formula, space group, functional, band gap Eg neglecting spin-orbit coupling (r2SCAN) [eV], observed
TlNbO8P2, "P2_1/c, monoclinic", DFT (r2SCAN), 3.32, -
ScPbRbCl6, "P-31c, trigonal", DFT (r2SCAN), 4.05, -
K2MgN4H8, "P2_1/c, monoclinic", DFT (r2SCAN), 3.07, -
C24H16Cl2Cu2N2O2, "P-1, triclinic", DFT (r2SCAN), 0.94, -
ZnGe2Br6, C2/c, DFT (r2SCAN), 2.49, -
HgK3Rb3F8, "R-3m, rhombohedral", DFT (r2SCAN), 3.88, -
HgLiNaBr4, "Imma, orthorhombic", DFT (r2SCAN), 2.21, -
SrTlIO6, "P312, trigonal", DFT (r2SCAN), 2.20, -
Hg3AsO4, "P2_1/c, monoclinic", DFT (r2SCAN), 1.09, -
C11H17F3N2O2, "P-1, triclinic", DFT (r2SCAN), 3.25, -
Hg3Se2Br2, "C2/m, monoclinic", DFT (r2SCAN), 1.78, band gap = 2.22 eV (direct)
La6Sb4O12Te3, "Fd-3m, cubic", DFT (r2SCAN), 0.82, -
Ti3SrRa2O9, "Cmm2, orthorhombic", DFT (r2SCAN), 2.25, -
La6Ga11TaO28, C2, DFT (r2SCAN), 4.25, -
KTl3Zn2F8, P-3m1, DFT (r2SCAN), 4.35, -
V2Li5N5, "C2/m, monoclinic", DFT (r2SCAN), 1.61, -
Na3RbS2, "C2/m, monoclinic", DFT (r2SCAN), 2.44, -
Pb3B2O6, "C2/m, monoclinic", DFT (r2SCAN), 3.12, -
Bi3GaBa3, "Cmce, orthorhombic", DFT (r2SCAN), 0.24, -
PtKPS4, "I4/mcm, tetragonal", DFT (r2SCAN), 1.88, -
ScTlGeBr6, "P312, trigonal", DFT (r2SCAN), 2.73, -
double perovskite CaSr2TeO6, -, DFT (r2SCAN), 4.33, "band gap = 3.75 eV (monoclinic double perovskite, ceramic, UV-vis diffuse reflectance)"
BaK4Ge3O9, "C2, monoclinic", DFT (r2SCAN), 4.07, -
Sc2Se2S, "Immm, orthorhombic", DFT (r2SCAN), 0.74, -